Relaxed structures from a DFT study of Fe on In's site in InN (P63mc)

They can include metastable forms and reference structures, such as a clean host or a free molecule. Learned potentials proposed many of the starting structures, and made any amorphous part.

A periodic cell (FeIn69N70, charge +3, atomic moments summing to 1.9 μB), relaxed in r2SCAN:
140
Lattice="10.6423 6.1444 -5.7219 3.5474 12.2887 5.7219 12.4161 -3.0722 5.7219" pbc="T T T"
N 10.644 8.194 -3.932
N 8.884 5.131 -3.579
N 12.41 5.127 -3.577
In 7.092 4.098 -2.883
In 10.645 4.083 -2.862
In 8.847 7.159 -2.908
In 12.437 7.157 -2.913
N 8.889 7.181 -0.757
N 12.394 7.181 -0.763
N 10.643 10.217 -0.761
N 7.097 4.101 -0.718
N 10.648 4.091 -0.7
N 14.206 4.098 -0.7
N 17.799 4.103 -0.702
N 15.961 7.167 -0.716
N 14.194 10.242 -0.709
N 12.414 13.312 -0.716
In 10.637 2.041 -0.009
In 14.183 2.046 -0.012
In 3.53 2.088 -0.008
In 7.071 2.052 -0.027
In 5.331 5.127 -0.021
In 8.873 5.124 -0.026
In 12.422 5.128 -0.026
In 15.986 5.124 -0.016
In 19.533 5.161 -0.004
In 7.099 8.197 -0.025
In 10.643 8.194 0.004
In 14.184 8.193 -0.026
In 17.724 8.201 -0.016
In 8.877 11.268 -0.026
In 12.414 11.261 -0.026
In 15.973 11.27 -0.015
In 14.19 14.321 -0.017
N 3.534 2.054 2.137
N 7.083 2.052 2.141
N 17.741 2.051 2.148
N 1.771 5.106 2.136
N 5.317 5.119 2.144
N 8.873 5.123 2.142
N 12.416 5.13 2.142
N 19.524 5.13 2.144
N 7.098 8.197 2.144
N 14.182 8.186 2.142
N 21.283 8.186 2.143
N 8.875 11.264 2.143
N 12.406 11.264 2.141
N 5.328 -1.024 2.159
N 10.656 2.036 2.186
N 14.168 2.034 2.184
N 15.964 5.115 2.156
N 10.642 8.194 2.159
N 17.733 8.185 2.151
N 15.961 11.265 2.157
N 19.514 11.26 2.151
N 10.639 14.343 2.155
N 14.182 14.341 2.151
N 17.734 14.345 2.152
In 5.323 1.021 2.841
In 8.852 1.033 2.829
In 12.412 0.983 2.821
In 15.97 1.029 2.826
In 7.096 4.102 2.837
In 10.648 4.102 2.833
In 14.181 4.098 2.833
In 17.734 4.094 2.84
In 5.326 7.168 2.838
In 8.867 7.169 2.849
In 15.954 7.168 2.847
In 23.056 7.196 2.81
In 7.1 10.246 2.833
In 14.181 10.236 2.83
In 17.737 10.238 2.837
In 21.286 10.254 2.85
In 8.865 13.308 2.833
In 12.412 13.307 2.847
In 15.961 13.316 2.836
In 19.504 13.309 2.848
In 17.751 16.382 2.85
In 3.558 4.103 2.855
In 12.415 7.171 2.856
In 19.497 7.179 2.861
In 10.643 10.242 2.855
N 8.871 1.023 4.998
N 15.958 1.022 4.995
N 10.669 4.05 5.009
N 14.162 4.042 5.009
N 7.102 4.094 5.007
N 17.741 4.095 5.005
N 5.324 7.175 5.007
N 8.868 7.167 5.018
N 12.417 7.162 5.029
N 15.953 7.153 5.028
N 19.509 7.177 5.022
N 3.548 10.243 4.999
N 10.637 10.245 5.029
N 14.18 10.234 5.007
N 17.741 10.232 5.012
N 7.067 10.286 5.011
N 21.296 10.255 5.02
N 8.807 13.317 5.01
N 12.399 13.311 5.027
N 15.959 13.32 5.012
N 19.514 13.314 5.03
N 23.096 13.362 5.019
N 10.935 -1.88 5.126
N 13.888 -1.874 5.13
N 12.416 0.68 5.121
Fe 12.416 -1.022 5.719
In 10.612 2.023 5.716
In 14.212 2.015 5.712
In 8.876 5.112 5.702
In 12.415 5.116 5.713
In 15.953 5.098 5.696
In 7.091 8.204 5.703
In 10.638 8.192 5.715
In 14.186 8.196 5.714
In 17.728 8.191 5.713
In 5.284 11.249 5.718
In 8.864 11.268 5.712
In 12.417 11.261 5.714
In 15.96 11.263 5.651
In 19.505 11.26 5.71
In 23.072 11.283 5.705
In 21.291 14.341 5.703
In 24.878 14.336 5.717
N 15.96 11.266 7.83
N 12.419 5.126 7.881
N 15.959 5.109 7.865
N 10.638 8.191 7.887
N 14.194 8.216 7.91
N 17.729 8.212 7.908
N 12.439 11.259 7.91
N 19.485 11.256 7.907
In 14.226 10.262 8.548
In 17.696 10.26 8.541
In 14.186 4.099 8.563
In 12.414 7.177 8.566
In 15.961 7.151 8.551
In 10.649 10.236 8.566

A periodic cell (FeIn69N70, atomic moments summing to 4.6 μB), relaxed in r2SCAN:
140
Lattice="10.6423 6.1444 -5.7219 3.5474 12.2887 5.7219 12.4161 -3.0722 5.7219" pbc="T T T"
N 10.643 8.192 -3.737
N 8.873 5.122 -3.571
N 12.415 5.119 -3.571
In 7.099 4.102 -2.879
In 10.643 4.093 -2.878
In 8.889 7.181 -2.92
In 12.395 7.178 -2.922
N 1.634 1.103 -0.651
N 7.096 4.097 -0.709
N 10.646 4.089 -0.706
N 14.201 4.093 -0.703
N 17.771 4.103 -0.7
N 8.878 7.174 -0.738
N 12.407 7.171 -0.741
N 15.965 7.166 -0.71
N 10.641 10.231 -0.741
N 14.192 10.241 -0.713
N 12.415 13.314 -0.71
In 7.08 2.048 -0.022
In 10.645 2.041 -0.008
In 14.182 2.043 -0.007
In 3.5 2.052 -0.021
In 5.319 5.119 -0.021
In 8.873 5.125 -0.03
In 12.42 5.124 -0.028
In 15.979 5.119 -0.016
In 19.56 5.126 -0.018
In 7.101 8.195 -0.03
In 10.643 8.194 -0.019
In 14.185 8.19 -0.033
In 17.739 8.191 -0.02
In 8.874 11.266 -0.028
In 12.411 11.262 -0.033
In 15.966 11.266 -0.023
In 14.19 14.338 -0.02
N 3.544 2.049 2.148
N 7.091 2.047 2.149
N 1.772 5.117 2.147
N 5.321 5.121 2.15
N 8.871 5.121 2.145
N 12.417 5.123 2.146
N 7.097 8.195 2.146
N 14.187 8.188 2.141
N 8.871 11.264 2.147
N 12.411 11.264 2.141
N 15.962 11.264 2.148
N 5.324 -1.026 2.156
N 10.652 2.039 2.168
N 14.176 2.038 2.169
N 17.737 2.048 2.154
N 15.963 5.116 2.157
N 19.514 5.124 2.151
N 10.643 8.193 2.153
N 17.732 8.19 2.151
N 21.283 8.192 2.15
N 19.513 11.264 2.151
N 10.638 14.339 2.157
N 14.185 14.335 2.151
N 17.738 14.339 2.151
In 5.315 1.024 2.841
In 8.865 1.024 2.843
In 15.962 1.024 2.844
In 3.547 4.096 2.839
In 7.096 4.096 2.838
In 10.645 4.093 2.839
In 14.186 4.091 2.843
In 17.743 4.097 2.843
In 23.056 7.146 2.8
In 5.321 7.17 2.838
In 8.868 7.169 2.844
In 12.417 7.169 2.847
In 15.959 7.167 2.846
In 19.508 7.172 2.845
In 7.093 10.245 2.84
In 10.643 10.242 2.847
In 14.186 10.238 2.832
In 17.737 10.239 2.838
In 21.285 10.239 2.846
In 8.862 13.313 2.843
In 12.413 13.31 2.845
In 15.962 13.314 2.838
In 19.508 13.311 2.85
In 17.737 16.387 2.846
In 12.414 0.992 2.879
N 8.87 1.024 5.011
N 15.963 1.023 5.012
N 7.099 4.095 5.009
N 10.652 4.067 5.013
N 14.179 4.065 5.016
N 17.739 4.096 5.013
N 5.323 7.171 5.009
N 8.868 7.167 5.016
N 12.418 7.165 5.02
N 15.959 7.163 5.021
N 19.508 7.175 5.016
N 3.549 10.241 5.011
N 10.641 10.243 5.02
N 14.187 10.238 5.002
N 17.737 10.239 5.007
N 7.075 10.263 5.014
N 21.288 10.251 5.019
N 8.837 13.318 5.016
N 12.409 13.31 5.021
N 15.962 13.312 5.006
N 19.513 13.313 5.024
N 23.083 13.337 5.022
N 10.78 -1.969 5.068
N 12.415 0.865 5.068
Fe 12.419 -1.023 5.72
In 10.661 2.009 5.703
In 14.169 2.005 5.7
In 8.877 5.112 5.701
In 12.415 5.113 5.707
In 15.956 5.107 5.7
In 7.092 8.204 5.701
In 10.642 8.192 5.711
In 14.189 8.2 5.715
In 17.732 8.198 5.714
In 5.296 11.3 5.703
In 8.862 11.268 5.707
In 12.422 11.26 5.715
In 15.961 11.263 5.694
In 19.503 11.26 5.715
In 23.065 11.279 5.705
In 21.292 14.341 5.707
In 24.861 14.377 5.704
N 12.415 5.125 7.878
N 15.96 5.118 7.871
N 10.64 8.192 7.883
N 14.19 8.207 7.891
N 17.733 8.206 7.891
N 12.429 11.258 7.89
N 15.961 11.264 7.851
N 19.494 11.258 7.891
In 14.186 4.091 8.563
In 12.419 7.173 8.571
In 15.961 7.166 8.565
In 10.648 10.241 8.571
In 14.215 10.256 8.602
In 17.708 10.255 8.601

A periodic cell (FeIn69N70, charge +2, atomic moments summing to 2.9 μB), relaxed in r2SCAN with forces of up to 0.17 eV/Å left:
140
Lattice="10.6423 6.1444 -5.7219 3.5474 12.2887 5.7219 12.4161 -3.0722 5.7219" pbc="T T T"
N 10.635 8.229 -3.843
N 8.883 5.134 -3.586
N 12.412 5.129 -3.589
In 7.098 4.102 -2.893
In 10.647 4.09 -2.881
In 8.875 7.178 -2.925
In 12.411 7.174 -2.933
N 8.886 7.177 -0.761
N 12.396 7.179 -0.768
N 10.641 10.227 -0.753
N 1.554 1.124 -0.654
N 7.096 4.098 -0.724
N 10.648 4.089 -0.712
N 14.204 4.097 -0.711
N 17.794 4.105 -0.709
N 15.962 7.166 -0.725
N 14.192 10.241 -0.721
N 12.416 13.313 -0.719
In 7.074 2.049 -0.034
In 10.642 2.041 -0.014
In 14.182 2.046 -0.015
In 3.501 2.06 -0.032
In 5.324 5.118 -0.03
In 8.874 5.124 -0.038
In 12.42 5.128 -0.039
In 15.985 5.121 -0.027
In 19.559 5.142 -0.022
In 7.1 8.191 -0.037
In 10.642 8.196 -0.013
In 14.183 8.19 -0.041
In 17.732 8.193 -0.027
In 8.875 11.268 -0.033
In 12.413 11.262 -0.035
In 15.969 11.265 -0.027
In 14.193 14.325 -0.025
N 5.329 -1.025 2.15
N 7.09 2.047 2.137
N 17.738 2.048 2.143
N 3.536 2.051 2.127
N 1.773 5.117 2.14
N 5.321 5.117 2.137
N 8.875 5.12 2.135
N 12.418 5.127 2.133
N 15.964 5.114 2.145
N 19.522 5.127 2.136
N 7.101 8.192 2.134
N 10.643 8.194 2.148
N 14.184 8.187 2.13
N 17.732 8.188 2.142
N 21.281 8.199 2.147
N 8.876 11.264 2.138
N 12.411 11.265 2.136
N 15.963 11.265 2.145
N 19.513 11.266 2.145
N 10.643 14.342 2.149
N 14.185 14.338 2.144
N 17.736 14.344 2.143
N 10.661 2.032 2.176
N 14.167 2.031 2.175
In 5.317 1.023 2.829
In 8.861 1.027 2.83
In 15.966 1.024 2.827
In 3.552 4.099 2.837
In 7.098 4.097 2.829
In 10.65 4.096 2.829
In 14.183 4.093 2.828
In 17.74 4.095 2.829
In 5.325 7.167 2.828
In 8.87 7.166 2.838
In 12.417 7.169 2.844
In 15.955 7.167 2.835
In 19.503 7.177 2.843
In 23.055 7.18 2.806
In 7.101 10.242 2.825
In 10.645 10.242 2.844
In 14.185 10.237 2.822
In 17.738 10.239 2.829
In 21.286 10.254 2.844
In 8.866 13.311 2.829
In 12.415 13.309 2.84
In 15.963 13.315 2.831
In 19.506 13.314 2.842
In 17.743 16.388 2.837
In 12.414 0.976 2.851
N 8.876 1.024 5
N 15.955 1.018 4.996
N 7.102 4.093 5
N 10.661 4.061 5.005
N 14.168 4.052 5.003
N 17.74 4.092 4.997
N 5.326 7.17 4.999
N 8.868 7.166 5.008
N 12.417 7.163 5.016
N 15.955 7.155 5.011
N 19.51 7.172 5.01
N 3.552 10.234 4.995
N 10.642 10.243 5.018
N 14.185 10.234 4.997
N 17.742 10.233 5.001
N 7.077 10.269 5.002
N 21.293 10.255 5.016
N 8.819 13.316 5.005
N 12.405 13.31 5.02
N 15.961 13.316 5.004
N 19.512 13.316 5.021
N 23.092 13.352 5.013
N 10.88 -1.929 5.085
N 12.409 0.775 5.116
Fe 12.414 -1.02 5.71
In 10.639 2.022 5.71
In 14.194 2.014 5.708
In 8.876 5.111 5.696
In 12.417 5.116 5.705
In 15.957 5.1 5.687
In 7.091 8.202 5.695
In 10.641 8.191 5.706
In 14.189 8.194 5.704
In 17.731 8.189 5.701
In 5.294 11.275 5.691
In 8.866 11.266 5.701
In 12.422 11.259 5.708
In 15.964 11.261 5.661
In 19.505 11.261 5.706
In 23.072 11.281 5.699
In 21.293 14.341 5.696
In 24.878 14.349 5.699
N 15.968 11.26 7.83
N 12.418 5.129 7.874
N 15.963 5.111 7.856
N 10.64 8.192 7.878
N 14.196 8.209 7.89
N 17.735 8.201 7.883
N 12.442 11.256 7.897
N 19.491 11.254 7.891
In 15.965 7.154 8.546
In 14.188 4.1 8.557
In 12.419 7.178 8.56
In 10.653 10.239 8.56
In 17.708 10.245 8.564
In 14.229 10.252 8.561

A periodic cell (FeIn35N36, charge +3, net moment 2 μB), relaxed in HSE06:
72
Lattice="10.6423 0 0 5.3212 9.2165 0 0 0 11.4437" pbc="T T T"
In 3.57 2.104 0.011
In 7.094 2.101 0.009
Fe 10.646 2.05 -0.001
In 5.331 5.124 0.002
In 8.827 5.111 0.008
In 12.476 5.108 0.008
In 7.067 8.155 0.009
In 10.648 8.194 0.014
In 14.234 8.162 0.008
N 10.648 2.043 1.785
N 3.554 2.054 2.147
N 7.094 2.057 2.146
N 8.863 5.118 2.145
N 12.429 5.116 2.145
N 7.094 8.185 2.146
N 14.201 8.184 2.146
N 5.324 5.12 2.165
N 10.647 8.191 2.172
In 1.821 0.997 2.803
In 8.824 0.996 2.807
In 10.644 4.146 2.804
In 5.325 1.016 2.869
In 3.557 4.099 2.88
In 7.091 4.1 2.88
In 5.325 7.161 2.878
In 8.879 7.171 2.867
In 12.414 7.17 2.867
N 1.771 1.033 4.957
N 5.329 1.033 5.033
N 8.886 1.033 4.959
N 3.55 4.096 5.039
N 7.11 4.097 5.04
N 10.65 4.088 4.958
N 5.331 7.179 5.038
N 8.872 7.169 5.032
N 12.43 7.169 5.032
In 3.548 2.048 5.71
In 7.111 2.049 5.713
In 10.65 2.051 5.66
In 5.329 5.124 5.709
In 8.884 5.12 5.712
In 12.417 5.119 5.71
In 7.103 8.204 5.71
In 10.651 8.197 5.714
In 14.199 8.204 5.711
N 10.642 2.045 7.824
N 3.528 2.033 7.909
N 7.117 2.033 7.912
N 5.323 5.117 7.877
N 8.892 5.106 7.913
N 12.396 5.106 7.909
N 7.098 8.215 7.911
N 10.644 8.189 7.884
N 14.192 8.213 7.908
In 1.736 1.046 8.538
In 8.908 1.043 8.544
In 10.645 4.048 8.539
In 3.555 4.097 8.547
In 7.091 4.097 8.55
In 5.323 1.013 8.558
In 5.323 7.16 8.55
In 8.879 7.171 8.562
In 12.41 7.171 8.559
N 5.329 1.029 10.747
N 3.559 4.1 10.721
N 7.1 4.1 10.722
N 5.329 7.168 10.724
N 8.875 7.169 10.746
N 12.427 7.168 10.746
N 1.488 1.212 10.862
N 9.155 1.191 10.86
N 10.66 3.753 10.85

A periodic cell (FeIn35N36, charge +1, net moment 4 μB), relaxed in HSE06 with forces of up to 0.19 eV/Å left:
72
Lattice="10.6423 0 0 5.3212 9.2165 0 0 0 11.4437" pbc="T T T"
In 10.651 8.196 0.001
N 10.657 2.055 1.965
N 7.106 2.051 2.15
N 3.552 2.047 2.151
N 5.32 5.116 2.162
N 8.869 5.123 2.152
N 12.421 5.12 2.15
N 7.1 8.186 2.153
N 10.649 8.193 2.164
N 14.2 8.195 2.151
In 1.764 1.024 2.807
In 8.885 1.03 2.817
In 10.64 4.084 2.807
In 5.327 1.022 2.854
In 3.547 4.093 2.86
In 7.098 4.1 2.858
In 5.328 7.165 2.857
In 8.874 7.168 2.857
In 12.42 7.169 2.854
N 1.774 1.029 4.98
N 5.331 1.032 5.025
N 8.887 1.032 4.986
N 3.549 4.095 5.029
N 7.106 4.098 5.026
N 10.649 4.092 4.98
N 5.33 7.174 5.026
N 8.876 7.171 5.027
N 12.43 7.171 5.025
In 3.545 2.043 5.708
In 7.113 2.049 5.709
In 10.656 2.055 5.69
In 5.327 5.122 5.705
In 8.886 5.12 5.708
In 12.412 5.118 5.708
In 7.104 8.205 5.708
In 10.652 8.197 5.709
In 14.201 8.205 5.709
N 3.533 2.033 7.897
N 7.11 2.038 7.897
N 10.647 2.047 7.852
N 5.317 5.114 7.877
N 8.882 5.11 7.892
N 12.399 5.111 7.896
N 7.096 8.203 7.892
N 10.645 8.19 7.882
N 14.192 8.205 7.896
In 1.748 1.03 8.589
In 5.323 1.019 8.562
In 8.899 1.037 8.573
In 3.544 4.092 8.558
In 7.094 4.098 8.559
In 10.638 4.066 8.593
In 5.324 7.161 8.559
In 8.871 7.167 8.564
In 12.416 7.167 8.563
N 5.336 1.034 10.746
N 3.545 4.093 10.732
N 7.099 4.107 10.731
N 5.333 7.162 10.732
N 8.877 7.172 10.743
N 12.433 7.174 10.746
N 1.615 1.098 10.806
N 9.045 1.122 10.795
N 10.63 3.921 10.806
In 3.533 2.065 11.441
In 7.125 2.085 11.44
Fe 10.65 2.051 11.438
In 5.323 5.12 11.44
In 8.875 5.11 11.437
In 12.422 5.099 11.44
In 7.088 8.198 11.438
In 14.234 8.195 11.439

A periodic cell (FeIn35N36, net moment 5 μB), relaxed in HSE06 with forces of up to 0.15 eV/Å left:
72
Lattice="10.6423 0 0 5.3212 9.2165 0 0 0 11.4437" pbc="T T T"
N 10.644 2.045 1.996
N 3.551 2.048 2.153
N 7.096 2.047 2.154
N 5.324 5.118 2.164
N 8.87 5.118 2.152
N 12.421 5.117 2.153
N 7.097 8.189 2.153
N 10.645 8.191 2.162
N 14.193 8.188 2.154
In 1.759 1.032 2.803
In 5.323 1.024 2.848
In 8.887 1.031 2.805
In 10.645 4.074 2.804
In 8.87 7.165 2.847
In 12.419 7.164 2.847
In 3.548 4.093 2.852
In 7.099 4.094 2.852
In 5.324 7.169 2.851
N 1.775 1.031 4.983
N 5.33 1.03 5.023
N 8.883 1.03 4.985
N 3.554 4.098 5.025
N 7.107 4.098 5.025
N 10.651 4.091 4.984
N 5.33 7.176 5.024
N 8.874 7.17 5.022
N 12.428 7.17 5.022
In 3.546 2.046 5.708
In 7.113 2.047 5.71
In 10.651 2.051 5.698
In 5.33 5.124 5.707
In 8.888 5.118 5.71
In 12.415 5.118 5.708
In 7.104 8.208 5.71
In 10.651 8.196 5.707
In 14.199 8.207 5.71
N 3.538 2.038 7.888
N 7.109 2.038 7.89
N 10.644 2.045 7.857
N 5.324 5.119 7.877
N 8.885 5.111 7.891
N 12.406 5.112 7.888
N 7.098 8.206 7.891
N 10.645 8.19 7.879
N 14.191 8.204 7.89
In 1.753 1.037 8.607
In 5.322 1.021 8.571
In 8.892 1.034 8.607
In 3.549 4.094 8.566
In 7.098 4.094 8.567
In 10.646 4.067 8.607
In 5.324 7.168 8.567
In 8.872 7.167 8.572
In 12.417 7.166 8.571
N 5.328 1.034 10.746
N 3.559 4.102 10.736
N 7.103 4.101 10.737
N 5.33 7.171 10.737
N 8.872 7.169 10.746
N 12.429 7.167 10.746
N 1.659 1.104 10.799
N 8.991 1.094 10.798
N 10.655 3.954 10.797
Fe 10.648 2.049 11.442
In 3.527 2.058 11.428
In 7.129 2.056 11.429
In 5.331 5.125 11.435
In 8.889 5.099 11.427
In 12.415 5.096 11.428
In 7.088 8.219 11.428
In 10.651 8.196 11.435
In 14.214 8.216 11.429

A periodic cell (FeIn35N36, charge -3), relaxed in HSE06 with forces of up to 0.28 eV/Å left:
72
Lattice="10.6423 0 0 5.3212 9.2165 0 0 0 11.4437" pbc="T T T"
In 5.316 5.105 0.003
In 7.075 8.222 0.001
N 10.654 2.043 1.989
N 3.557 2.041 2.169
N 7.105 2.044 2.167
N 5.322 5.11 2.176
N 8.869 5.122 2.164
N 12.423 5.123 2.163
N 7.1 8.176 2.173
N 10.65 8.192 2.17
N 14.199 8.183 2.169
In 1.739 1.033 2.798
In 8.921 1.039 2.796
In 10.645 4.048 2.792
In 5.33 1.025 2.856
In 3.543 4.084 2.858
In 7.102 4.088 2.856
In 5.325 7.162 2.861
In 8.873 7.165 2.857
In 12.425 7.166 2.856
N 1.775 1.023 4.994
N 5.329 1.028 5.037
N 8.883 1.025 4.994
N 3.547 4.087 5.035
N 7.1 4.088 5.033
N 10.646 4.085 4.987
N 5.325 7.163 5.037
N 8.873 7.167 5.033
N 12.425 7.165 5.033
In 3.54 2.034 5.726
In 7.12 2.036 5.723
In 10.653 2.045 5.711
In 5.325 5.114 5.718
In 8.884 5.112 5.708
In 12.409 5.112 5.713
In 7.1 8.204 5.719
In 10.651 8.193 5.718
In 14.198 8.206 5.721
N 3.537 2.034 7.907
N 7.117 2.038 7.903
N 10.651 2.062 7.871
N 5.321 5.112 7.889
N 8.874 5.12 7.882
N 12.411 5.118 7.89
N 7.097 8.2 7.896
N 10.648 8.194 7.89
N 14.197 8.208 7.899
In 1.744 1.029 8.648
In 5.327 1.025 8.591
In 8.909 1.039 8.646
In 3.541 4.088 8.582
In 7.101 4.093 8.581
In 10.637 4.091 8.624
In 5.324 7.162 8.585
In 8.871 7.167 8.589
In 12.422 7.169 8.587
N 3.537 4.09 10.75
N 7.094 4.099 10.748
N 5.326 7.147 10.75
N 5.333 1.041 10.763
N 1.649 1.066 10.823
N 9.017 1.09 10.819
N 10.627 4.052 10.784
N 8.865 7.183 10.753
N 12.438 7.187 10.755
In 3.503 2.034 11.441
In 7.166 2.047 11.438
Fe 10.673 2.119 11.389
In 8.881 5.116 11.434
In 12.395 5.116 11.433
In 10.649 8.197 11.439
In 14.233 8.24 11.441

A periodic cell (FeIn35N36, charge -3, net moment 4 μB), relaxed in HSE06 with forces of up to 0.11 eV/Å left:
72
Lattice="10.6423 0 0 5.3212 9.2165 0 0 0 11.4437" pbc="T T T"
N 10.631 2.038 2.09
N 7.099 8.193 2.15
N 3.547 2.048 2.16
N 7.092 2.049 2.162
N 5.326 5.122 2.161
N 8.871 5.119 2.152
N 12.42 5.117 2.156
N 10.646 8.194 2.155
N 14.191 8.185 2.158
In 1.738 1.039 2.81
In 5.319 1.025 2.846
In 8.891 1.031 2.819
In 3.548 4.094 2.846
In 7.1 4.094 2.848
In 10.642 4.054 2.807
In 5.325 7.173 2.846
In 8.868 7.165 2.835
In 12.418 7.162 2.843
N 1.777 1.03 4.999
N 5.326 1.027 5.021
N 8.871 1.026 5.004
N 3.553 4.098 5.02
N 7.102 4.097 5.022
N 10.647 4.093 4.997
N 5.326 7.171 5.02
N 8.871 7.168 5.012
N 12.421 7.17 5.019
In 3.546 2.047 5.709
In 7.108 2.046 5.716
In 10.646 2.049 5.705
In 5.329 5.123 5.71
In 8.886 5.119 5.71
In 12.414 5.117 5.707
In 7.103 8.206 5.706
In 10.647 8.194 5.709
In 14.196 8.204 5.712
N 3.552 2.048 7.88
N 7.11 2.044 7.889
N 10.648 2.048 7.864
N 5.33 5.123 7.88
N 8.883 5.117 7.881
N 12.421 5.119 7.877
N 7.103 8.2 7.878
N 10.65 8.193 7.878
N 14.196 8.202 7.885
In 1.768 1.032 8.61
In 5.326 1.024 8.577
In 8.892 1.032 8.626
In 3.552 4.096 8.572
In 7.104 4.095 8.573
In 10.652 4.08 8.612
In 5.327 7.172 8.572
In 8.873 7.167 8.575
In 12.423 7.165 8.576
N 5.327 1.029 10.747
N 3.562 4.103 10.741
N 7.107 4.1 10.742
N 5.331 7.173 10.74
N 8.869 7.166 10.742
N 12.426 7.167 10.744
N 8.911 1.047 10.785
N 1.739 1.07 10.758
N 10.665 4.036 10.761
In 3.527 2.045 11.425
In 7.127 2.043 11.429
Fe 10.638 2.043 11.427
In 5.336 5.127 11.431
In 8.913 5.097 11.419
In 12.402 5.101 11.421
In 7.097 8.238 11.417
In 10.648 8.191 11.423
In 14.203 8.219 11.426

A periodic cell (FeIn35N36, charge +2, net moment 1 μB), relaxed in HSE06:
72
Lattice="10.6423 0 0 5.3212 9.2165 0 0 0 11.4437" pbc="T T T"
In 3.542 2.091 0.005
In 7.114 2.091 0.001
In 12.453 5.091 0.004
In 10.652 8.196 0.008
In 14.237 8.182 0
N 10.645 2.047 1.801
N 7.093 2.055 2.147
N 8.863 5.12 2.142
N 7.096 8.184 2.141
N 14.199 8.184 2.147
N 3.551 2.052 2.151
N 5.324 5.119 2.165
N 12.426 5.115 2.15
N 10.648 8.191 2.17
In 1.787 1.011 2.78
In 8.848 1.01 2.79
In 10.639 4.111 2.782
In 5.322 1.02 2.862
In 3.554 4.096 2.873
In 7.093 4.098 2.871
In 5.326 7.163 2.869
In 8.876 7.17 2.858
In 12.417 7.166 2.861
N 1.767 1.032 4.947
N 5.329 1.032 5.032
N 8.886 1.032 4.953
N 3.549 4.095 5.037
N 7.109 4.096 5.037
N 10.648 4.085 4.95
N 5.33 7.177 5.033
N 8.873 7.169 5.028
N 12.43 7.168 5.031
In 3.541 2.043 5.706
In 7.114 2.045 5.712
In 10.649 2.05 5.665
In 5.328 5.123 5.707
In 8.889 5.117 5.71
In 12.411 5.115 5.708
In 7.102 8.209 5.706
In 10.651 8.196 5.711
In 14.199 8.207 5.71
N 10.639 2.04 7.822
N 3.523 2.028 7.902
N 7.118 2.029 7.91
N 5.321 5.114 7.876
N 8.893 5.104 7.907
N 12.391 5.102 7.904
N 7.098 8.213 7.903
N 10.645 8.188 7.883
N 14.19 8.212 7.907
In 1.73 1.044 8.57
In 5.319 1.015 8.563
In 8.91 1.042 8.572
In 10.642 4.039 8.571
In 3.548 4.092 8.552
In 7.092 4.095 8.553
In 5.324 7.16 8.553
In 8.875 7.168 8.562
In 12.411 7.165 8.563
N 5.328 1.035 10.75
N 3.561 4.1 10.725
N 7.102 4.103 10.724
N 5.333 7.167 10.725
N 8.875 7.169 10.745
N 12.431 7.164 10.749
N 1.51 1.208 10.842
N 10.67 3.773 10.839
N 9.136 1.176 10.869
Fe 10.642 2.047 11.434
In 5.331 5.123 11.443
In 8.85 5.099 11.442
In 7.069 8.184 11.44

A periodic cell (FeIn35N36, charge +2, net moment 3 μB), relaxed in HSE06 with forces of up to 0.12 eV/Å left:
72
Lattice="10.6423 0 0 5.3212 9.2165 0 0 0 11.4437" pbc="T T T"
In 8.863 5.113 0
In 12.44 5.104 0.005
In 10.651 8.192 0.002
N 10.635 2.084 1.901
N 3.547 2.052 2.142
N 7.093 2.056 2.147
N 7.091 8.193 2.142
N 14.198 8.197 2.146
N 5.319 5.118 2.159
N 8.859 5.128 2.155
N 12.422 5.124 2.154
N 10.646 8.195 2.165
In 1.789 1.014 2.795
In 8.852 1.022 2.806
In 10.635 4.118 2.809
In 5.322 1.021 2.855
In 3.548 4.098 2.865
In 7.091 4.103 2.866
In 5.324 7.165 2.858
In 8.871 7.174 2.855
In 12.416 7.173 2.858
N 1.767 1.033 4.959
N 5.328 1.033 5.024
N 8.888 1.034 4.97
N 3.548 4.096 5.031
N 7.106 4.097 5.033
N 10.648 4.092 4.978
N 5.328 7.174 5.023
N 8.873 7.172 5.026
N 12.429 7.171 5.028
In 3.545 2.047 5.705
In 7.111 2.049 5.708
In 10.652 2.053 5.679
In 5.326 5.122 5.707
In 8.882 5.121 5.709
In 12.415 5.119 5.708
In 7.099 8.202 5.704
In 10.649 8.197 5.711
In 14.201 8.202 5.704
N 10.65 2.041 7.846
N 3.534 2.029 7.893
N 7.117 2.03 7.901
N 5.32 5.109 7.877
N 8.889 5.103 7.903
N 12.396 5.104 7.904
N 7.098 8.197 7.886
N 10.646 8.186 7.881
N 14.193 8.201 7.893
In 1.755 1.022 8.575
In 5.325 1.014 8.56
In 8.906 1.028 8.56
In 3.549 4.087 8.556
In 7.093 4.092 8.559
In 10.642 4.052 8.573
In 5.326 7.156 8.556
In 8.876 7.165 8.564
In 12.414 7.166 8.563
N 5.336 1.029 10.743
N 3.546 4.089 10.73
N 7.104 4.098 10.73
N 5.331 7.157 10.729
N 8.879 7.168 10.742
N 12.432 7.169 10.745
N 1.593 1.104 10.802
N 9.073 1.125 10.815
N 10.638 3.886 10.851
Fe 10.649 2.049 11.44
In 3.538 2.066 11.433
In 7.116 2.083 11.442
In 5.329 5.116 11.437
In 7.084 8.189 11.425
In 14.233 8.182 11.437
